DFT results

crystal  space group  system  measured  functional  remark  result
ZnTiBi₂  P3m1  biaxially strained by -1.2% in the (0001) plane  -  DFT (PBE)  -  cell volume per atom 30.5 Å3/atom
CrMnNi₂As₂  P6̄2m  -  -  PET-OMat-S (machine-learned potential)  -  cell volume per atom 13.3 Å3/atom
δ-Al₃Ni₂  P3̄m1  +0.8% axial strain in the [0001] direction  -  DFT (PBE)  -  mean lateral strain ε_lat -0.143 %
In₂CuO₄  I4/mmm  -  volume = 13.51 Å³/atom (diffraction)  SevenNet-l3i5 (machine-learned potential)  -  cell volume per atom 11.9 Å3/atom
ordered In₀.₂₅Ga₀.₇₅N  P4̄m2  -  -  DFT (PBEsol)  doubtful  static dielectric constant ε_0 12.5
MgIn3  I4/mmm  -  -  MS2  doubtful: it includes the strain energy of another functional's geometry  enthalpy of formation -0.06 eV/atom
W5Co  Cmmm  at 5 GPa  -  DFT (PBEsol)  -  cell volume per atom 14.7 Å3/atom
Si₂CGe  P4̄m2  -  -  revPBE  -  density of states within about 0.2 eV of the Fermi energy 0.203 states/eV per atom; average electron speed at the Fermi level 4.718 10⁵ m/s
Al₃As₂Sb  I4̄m2  -1.5% axial strain in the [001] direction  -  DFT (PBE)  -  cell volume per atom 25.5 Å3/atom
PbCdSeTe  R3m  -3% uniaxial strain along [11-20]  -  DFT (PBEsol)  -  cell volume per atom 27.4 Å3/atom
AlScTa₂O₈  P2  -  -  GLLB-SC  -  calculated smallest valence-to-conduction band gap at the same k-point 6.486 eV
Ti₃MoSi₃Ge  Pm  -  -  PET-MAD-S 1.6 (machine-learned potential)  -  lowest zone-center optical phonon frequency (negative if imaginary) 109.5 cm-1
antifluorite Rb₂O  -  -  -  DFT (PBEsol)  -  static dielectric constant ε_0 10.0
PbSnCdSe3  I4mm  at 4 GPa  -  DFT (PBEsol)  -  cell volume per atom 24.3 Å3/atom
La3ScO6  R3  -  -  MACE-MPA-0 (machine-learned potential)  -  cell volume per atom 17.8 Å3/atom
Ir₂PtPdSi₄  Pm  -  -  DFT (PBEsol)  -  density of states within about 0.2 eV of the Fermi energy 0.169 states/eV per atom
Al₃BN₄  P4̄3m  (001) biaxial strain, ε_∥ = +3.6%, ε_⊥ = 0  -  DFT (PBEsol)  -  effective mass of electrons 0.49 m₀
InGaO₃  Cm  +0.8% axial strain in the [001] direction  unstrained InGaO3 (β-Ga2O3 type, C2/m): band gap = 3.3 eV (approximate)  HSE06@PBE  -  calculated smallest valence-to-conduction band gap at the same k-point 2.843 eV
Pb₂Si₃C₅  R3m  -  -  PET-OMAD-S (machine-learned potential)  without LO-TO splitting  highest phonon wavenumber at q = 0 (without LO–TO splitting) 851 cm-1
TaMoS₂Se₂  P3m1  -  -  DFT (LDA)  -  enthalpy of formation -0.93 eV/atom
ReMoO₆  P4mm  -  -  DFT (PBE)  without LO-TO splitting  highest phonon wavenumber at q = 0 (without LO–TO splitting) 914 cm-1
rocksalt LiCl  -  biaxially strained by -1% in the (001) plane  -  DFT (PBEsol)  -  total energy per atom referenced to zero strain 0.745 meV per atom; avg. in-plane stress (+ = tension) -0.754 GPa
ordered Na₀.₅Li₀.₅TaS₃  R3  -  -  MACE-MPA-0 (machine-learned potential)  -  lowest zone-center optical phonon frequency (negative if imaginary) 61.70 cm-1
BrF₃  Cmc2₁  biaxially strained by -0.5% in the (001) plane  -  PBE+D3(BJ)  -  effective mass of electrons 1.48 m₀
ordered Al₀.₇₅Ga₀.₂₅Te  I422  at a pressure of 1.5 GPa  -  DFT (PBEsol)  -  cell volume per atom 25.1 Å3/atom
TaSbO₅  Cmmm  -  -  mBJ  -  effective mass of electrons 0.29 m₀
MgZnO2  P-4m2  +1.5% shear strain between [100] and [001]  -  DFT (LDA)  -  total energy per atom referenced to zero strain 0.546 meV per atom; shear stress 1.006 GPa
NaMn₂InS₄  I4̄2m  -  -  r²SCAN+rVV10  -  effective mass of electrons 0.48 m₀
In₅BN₆  R3  -  -  r²SCAN+rVV10  -  hole eff. mass (directional harmonic avg.) 0.742 m₀
B₈N₇P  Fmm2  -  -  rev-vdW-DF2  -  enthalpy of formation -0.93 eV/atom
Hf₃Nb₂Cr₃N₈  Pm  biaxially strained by +1.5% in the (100) plane  -  DFT (PBEsol)  -  density of states within about 0.4 eV of the Fermi energy 0.345 states/eV per atom; spin polarization ratio near the Fermi energy -6.95 %; maximum local spin moment 2.002 Bohr magnetons; total energy per atom referenced to zero strain 7.802 meV per atom; avg. in-plane stress (+ = tension) 7.926 GPa
K2TaNbO6  P4/mmm  -  -  MACE-MPA-0 (machine-learned potential)  -  cell volume per atom 13.2 Å3/atom